DFT results

triclinic Cu5O4F in P-1, #2 | DFT-r2SCAN | largest atomic moment 0.57 μB | magnetisation 0.00 T | lead of parallel spins over the best other order -36 meV per magnetic atom
La8Fe4Ti4GeAsP2N12 in Pmm2 | DFT-r2SCAN (remark: the magnetic order is undecided) | largest atomic moment 2.83 μB | magnetisation 0.02 T | size of the spin polarisation at Fermi level 52 % | lead of parallel spins over the best other order -188 meV per magnetic atom
tetragonal Mn2Co3Be20Al5 in I-4m2, #119 | DFT-r2SCAN (remark: the magnetic order is undecided) | largest atomic moment 2.58 μB | magnetisation 0.17 T | size of the spin polarisation at Fermi level 100 % | lead of parallel spins over the best other order 3 meV per magnetic atom
monoclinic Sn2VO4F in P21/c, #14 | r2SCAN+rVV10 | largest atomic moment 1.46 μB | magnetisation 0.00 T | lead of parallel spins over the best other order -2 meV per magnetic atom
trigonal Mn3SbAs in P3m1, #156 | HSE06+D3 | largest atomic moment 4.44 μB | magnetisation 0.00 T
monoclinic RuTa2O7 in Cm, #8 | r2SCAN+rVV10 | largest atomic moment 1.03 μB | magnetisation 0.00 T | size of the spin polarisation at Fermi level 0.00 %
orthorhombic CuBe4O5 in Imma, #74 | r2SCAN+U | largest atomic moment 0.67 μB | magnetisation 0.00 T | lead of parallel spins over the best other order -1 meV per magnetic atom
monoclinic CoTi2WN5 in Cm, #8 | DFT-r2SCAN | largest atomic moment 1.29 μB | magnetisation 0.00 T | size of the spin polarisation at Fermi level 0.00 % | lead of parallel spins over the best other order -5 meV per magnetic atom
trigonal LiCuMn3Se4 in P3m1, #156 | DFT-r2SCAN | largest atomic moment 4.25 μB | magnetisation 0.00 T | lead of parallel spins over the best other order -123 meV per magnetic atom
tetragonal LaMnGa in P4/nmm, #129 | DFT-r2SCAN | largest atomic moment 3.99 μB | magnetisation 0.00 T | size of the spin polarisation at Fermi level 0.00 % | lead of parallel spins over the best other order -80 meV per magnetic atom
Mn2Au3Si in P21/m | DFT-r2SCAN | largest atomic moment 4.30 μB | magnetisation 0.00 T | size of the spin polarisation at Fermi level 0.00 % | lead of parallel spins over the best other order -94.2 meV per magnetic atom
monoclinic Sr6CaTa4V2O21 in C2, #5 | DFT-r2SCAN | largest atomic moment 0.72 μB | magnetisation 0.00 T | lead of parallel spins over the best other order -2 meV per magnetic atom
FeInO3 in C2/m | DFT-r2SCAN | largest atomic moment 3.62 μB | magnetisation 0.00 T | lead of parallel spins over the best other order -189 meV per magnetic atom
tetragonal CsMnP in P4/nmm, #129 | r2SCAN+rVV10 | largest atomic moment 3.88 μB | magnetisation 0.00 T | lead of parallel spins over the best other order -465 meV per magnetic atom; vs measured: ordered moment 3.55 μB (powder, for Mn, 5 K, neutron diffraction)
tetragonal CrWF7 in P42/mmc, #131 | r2SCAN+U+rVV10 | largest atomic moment 2.41 μB | magnetisation 0.00 T | lead of parallel spins over the best other order -11 meV per magnetic atom
beta-KFeSiO4 | r2SCAN+U | largest atomic moment 3.81 μB | magnetisation 0.00 T | lead of parallel spins over the best other order -9 meV per magnetic atom
BaCuO2 in I41/amd | r2SCAN+U | largest atomic moment 0.55 μB | magnetisation 0.00 T | lead of parallel spins over the best other order -166 meV per magnetic atom
orthorhombic MnAs2 in Pnnm, #58 | DFT-r2SCAN | largest atomic moment 3.26 μB | magnetisation 0.00 T | size of the spin polarisation at Fermi level 0.00 % | lead of parallel spins over the best other order -34 meV per magnetic atom
tetragonal spinel Cu2GeO4 | DFT-r2SCAN | largest atomic moment 0.67 μB | magnetisation 0.00 T | lead of parallel spins over the best other order -22.5 meV per magnetic atom; vs measured: ordered moment 0.89 μB (for Cu, 2 K, neutron powder diffraction)
CaV4CoInSi in Pmma | DFT-r2SCAN | largest atomic moment 1.25 μB | magnetisation 0.01 T | size of the spin polarisation at Fermi level 5 %
Sc3O5 in P21/c | DFT-r2SCAN (remark: the magnetic order is undecided) | largest atomic moment 0.55 μB | magnetisation 0.06 T | lead of parallel spins over the best other order 0.0 meV per magnetic atom
Fe(OH)3·H2O in R3 | r2SCAN+U+rVV10 (remark: the magnetic order is undecided) | largest atomic moment 4.04 μB | magnetisation 0.23 T | lead of parallel spins over the best other order -82 meV per magnetic atom
triclinic Y4C6N2(N2)3(CN2)6 in P1, #1 | r2SCAN+rVV10 (remark: the magnetic order is undecided) | largest atomic moment 0.13 μB | magnetisation 0.01 T | size of the spin polarisation at Fermi level 53 %
tetragonal NiPt2Zn in P4/mmm, #123 | DFT-r2SCAN | largest atomic moment 0.90 μB | magnetisation 0.26 T | size of the spin polarisation at Fermi level 38 % | lead of parallel spins over the best other order 6 meV per magnetic atom
orthorhombic CrThS3 in Pnma, #62 | DFT-r2SCAN | largest atomic moment 3.26 μB | magnetisation 0.00 T | lead of parallel spins over the best other order -10.3 meV per magnetic atom
orthorhombic Ti2GeO2 in Pmmn, #59 | DFT-r2SCAN (remark: the magnetic order is undecided) | largest atomic moment 0.37 μB | magnetisation 0.00 T | size of the spin polarisation at Fermi level 0.00 % | lead of parallel spins over the best other order -3 meV per magnetic atom
CuHgO2 in C2/m | r2SCAN+U | largest atomic moment 0.65 μB | magnetisation 0.00 T | lead of parallel spins over the best other order -22 meV per magnetic atom
LiMnSiO4 in Pc | DFT-HSE06 | largest atomic moment 3.16 μB | magnetisation 0.54 T | lead of parallel spins over the best other order 2 meV per magnetic atom
trigonal Mn2TiO4 in P-3m1, #164 | r2SCAN+U | largest atomic moment 4.36 μB | magnetisation 0.00 T | lead of parallel spins over the best other order -28 meV per magnetic atom; vs measured: Mn2TiO4 (spinel, Fd-3m): saturation moment per atom 0.0643 μB; Mn2TiO4 (α, P4122): ordered moment 4.9 μB (for Mn, Mn I site, neutron diffraction)
tetragonal NdCrOTe in P4/nmm, #129 | DFT-r2SCAN (remark: 4f moments left out) | largest atomic moment 3.80 μB | magnetisation 0.00 T | lead of parallel spins over the best other order -454 meV per magnetic atom
tetragonal VNiC in P42/mmc, #131 | DFT-r2SCAN | largest atomic moment 0.52 μB | magnetisation 0.00 T | size of the spin polarisation at Fermi level 0.00 % | lead of parallel spins over the best other order -5 meV per magnetic atom
AuSb2Xe2F12 in P-1 | r2SCAN+rVV10 | largest atomic moment 0.50 μB | magnetisation 0.00 T | lead of parallel spins over the best other order -1 meV per magnetic atom